Computed values

We ran r²SCAN on Ba3SiO (I4/mcm) and found that its ΔHf is -1.4 eV per atom. We ran PET-OMAD-S (machine-learned potential) on ordered Ag3Si0.5Ge0.5Te4 (Pm) and found that its ΔHf is 0.0 eV per atom. When C54 TiSi2 (Fddd) is calculated with TPSS (remark: doubtful: it includes the strain energy of another functional's geometry), the ΔHf is -0.6 eV per atom. As measured, TiSi2 (Fddd) has a formation enthalpy of -170 kJ/mol (give or take 0.029, by high-temperature calorimetry). We ran mBEEF on ordered Cd0.2Hg0.8Se0.2Te0.8 (Imm2) (remark: doubtful: it includes the strain energy of another functional's geometry) and found that its ΔHf is -0.3 eV per atom. We ran HSE06 on Ir4Bi3AsS4 (R3) and found that its ΔHf is -0.5 eV per atom. We ran GGA-PBEsol on Mg4Hf4Cu3AgZn4 (P-43m) and found that its ΔHf is -0.1 eV per atom. When PtSSe (C2/m) is calculated with r²SCAN (remark: doubtful: it includes the strain energy of another functional's geometry), the ΔHf is -0.4 eV per atom. We ran r²SCAN on Fe2Co5Ni3 (P3m1) (remark: doubtful: it includes the strain energy of another functional's geometry) and found that its ΔHf is 0.0 eV per atom.